wurtzite indium antimonide (P6_3mc) by GGA-PBE → density 5.379 g/cc, mean NN distance 2.871 angstrom, unit-cell parameter a 4.680 angstrom, unit cell dimension c 7.701 angstrom, average distance from the Sb site to its 4 nearest neighbors 2.873 angstrom [observed: InSb (P63mc): a = 4.571, c = 7.522 Å (nanostructure, X-ray diffraction); InSb (cubic, F-43m): density 5.78 g/cm³]
tetragonal CoFe2Ni (P4mm) by GGA-PBE → density 8.397 g/cc, mean NN distance 2.463 angstrom, unit-cell parameter a 2.463 angstrom, unit cell dimension c 7.475 angstrom, average distance from the Co site to its 12 nearest neighbors 2.507 angstrom
NbP (Fm-3m) by LDA → density 6.585 g/cc, mean NN distance 2.500 angstrom, unit-cell parameter a 4.999 angstrom, average distance from the P site to its 6 nearest neighbors 2.500 angstrom [observed: NbP (I41md): density 6.504 g/cm³ (X-ray)]
ZnCdSn2O6 (Cm) by GGA-PBE → density 6.002 g/cc, mean NN distance 2.053 angstrom, unit-cell parameter a 11.67 angstrom, cell parameter along the b axis 3.276 angstrom, unit cell dimension c 7.819 angstrom, β (conventional cell) 108.9 deg
MnFeCo2 (P4/mmm) by GGA-PBE → density 8.145 g/cc, mean NN distance 2.463 angstrom, unit-cell parameter a 2.855 angstrom, unit cell dimension c 5.718 angstrom, average distance from the Co site to its 12 nearest neighbors 2.595 angstrom
monoclinic TiPtSe4 (P2_1/m) by rev-vdW-DF2 → density 7.084 g/cc, mean NN distance 2.535 angstrom, unit-cell parameter a 8.407 angstrom, cell parameter along the b axis 3.652 angstrom, unit cell dimension c 8.551 angstrom, β (conventional cell) 93.82 deg
HfZrNb2O8 (P2) by r²SCAN → density 6.665 g/cc, mean NN distance 2.002 angstrom, unit-cell parameter a 4.822 angstrom, cell parameter along the b axis 5.726 angstrom, unit cell dimension c 5.266 angstrom, β (conventional cell) 90.92 deg
rhombohedral SiGe (R3m) by GGA-PBEsol → density 3.940 g/cc, mean NN distance 2.396 angstrom, unit-cell parameter a 3.913 angstrom, unit cell dimension c 67.23 angstrom, average distance from the Ge site to its 4 nearest neighbors 2.398 angstrom
AgO2 (Cmcm) by PBE+D3(BJ) → density 6.450 g/cc, mean NN distance 2.039 angstrom, unit-cell parameter a 3.080 angstrom, cell parameter along the b axis 10.29 angstrom, unit cell dimension c 4.546 angstrom, average distance from the Ag site to its 4 nearest neighbors 2.040 angstrom
cubic Cd4TeSe3 (P-43m) by GGA-PBEsol → density 5.694 g/cc, mean NN distance 2.667 angstrom, unit-cell parameter a 6.192 angstrom, average distance from the Cd site to its 4 nearest neighbors 2.682 angstrom
hexagonal BaTiIr6Si4 (P6/mmm) by GGA-PBEsol → density 12.32 g/cc, mean NN distance 2.538 angstrom, unit-cell parameter a 5.561 angstrom, unit cell dimension c 7.299 angstrom, average distance from the Ti site to its 20 nearest neighbors 3.304 angstrom
tetragonal Zn3SeTe2 (I-4m2) by GGA-PBEsol → density 5.647 g/cc, mean NN distance 2.546 angstrom, unit-cell parameter a 4.199 angstrom, unit cell dimension c 17.69 angstrom, average distance from the Zn site to its 4 nearest neighbors 2.567 angstrom
TaMoS4 (P-6m2) by PBE+D3(BJ) → density 6.217 g/cc, mean NN distance 2.433 angstrom, unit-cell parameter a 3.227 angstrom, unit cell dimension c 12.00 angstrom, average distance from the Ta site to its 6 nearest neighbors 2.450 angstrom
orthorhombic sodium niobate (Pnma) by GGA-PBEsol → density 4.645 g/cc, mean NN distance 2.063 angstrom, unit-cell parameter a 5.522 angstrom, cell parameter along the b axis 7.773 angstrom, unit cell dimension c 5.460 angstrom, average distance from the Nb site to its 6 nearest neighbors 1.979 angstrom [observed: NaNbO3 (orthorhombic, Pbcm): density 4.55 g/cm³]
orthorhombic Mg2Cd3S4Se (Imm2) by GGA-PBEsol → density 5.086 g/cc, mean NN distance 2.644 angstrom, unit-cell parameter a 3.793 angstrom, cell parameter along the b axis 5.372 angstrom, unit cell dimension c 19.01 angstrom, average distance from the Cd site to its 6 nearest neighbors 2.701 angstrom
hexagonal Ca2AgAuP2 (P-6m2) by GGA-PBE → density 5.828 g/cc, mean NN distance 2.720 angstrom, unit-cell parameter a 4.314 angstrom, unit cell dimension c 7.902 angstrom, average distance from the Ca site to its 12 nearest neighbors 3.179 angstrom
tetragonal BaPbZrNbO6 (P4mm) by GGA-PBE → density 7.201 g/cc, mean NN distance 2.228 angstrom, unit-cell parameter a 4.158 angstrom, unit cell dimension c 8.329 angstrom, mean first-shell distance at the Nb site 2.015 angstrom
orthorhombic GeSn4C (Imm2) by LDA → density 6.165 g/cc, mean NN distance 2.466 angstrom, unit-cell parameter a 3.998 angstrom, cell parameter along the b axis 4.088 angstrom, unit cell dimension c 18.44 angstrom, mean first-shell distance at the Sn site 2.664 angstrom
monoclinic AgTlB4C4 (P2/m) by GGA-PBE → density 5.298 g/cc, mean NN distance 1.744 angstrom, unit-cell parameter a 4.641 angstrom, cell parameter along the b axis 2.771 angstrom, unit cell dimension c 10.09 angstrom, β (conventional cell) 102.7 deg
cubic Ag2CoSn (F-43m) by GGA-PBEsol → density 10.19 g/cc, mean NN distance 2.751 angstrom, unit-cell parameter a 6.354 angstrom, average distance from the Co site to its 8 nearest neighbors 2.751 angstrom
cubic Laves phase ScNi2, -0.5% biaxial strain in the (001) plane by GGA-PBEsol → density 6.851 g/cc, mean NN distance 2.536 angstrom, shortest bond length from Ni to its first coordination sphere 2.397 angstrom, longest Ni bond length in the first coordination shell 2.409 angstrom, ε_⊥ (normal to the (001) plane) 0.547 %
monoclinic Cs4Sb3Cl3 (Cm) by GGA-PBEsol → density 3.620 g/cc, mean NN distance 3.137 angstrom, unit-cell parameter a 11.76 angstrom, cell parameter along the b axis 9.473 angstrom, unit cell dimension c 9.494 angstrom, β (conventional cell) 119.5 deg
hexagonal ZrSiC2 (P6_3mc) by GGA-PBE → density 4.413 g/cc, mean NN distance 1.963 angstrom, unit-cell parameter a 3.377 angstrom, unit cell dimension c 10.92 angstrom, average distance from the Zr site to its 4 nearest neighbors 2.150 angstrom
B2 CoFe by GGA-PBE → density 8.309 g/cc, mean NN distance 2.461 angstrom, unit-cell parameter a 2.841 angstrom, average distance from the Co site to its 12 nearest neighbors 2.588 angstrom [observed: density 8.23 g/cm³ (wairauite, calculated from X-ray cell), a = 2.86 Å (wairauite)]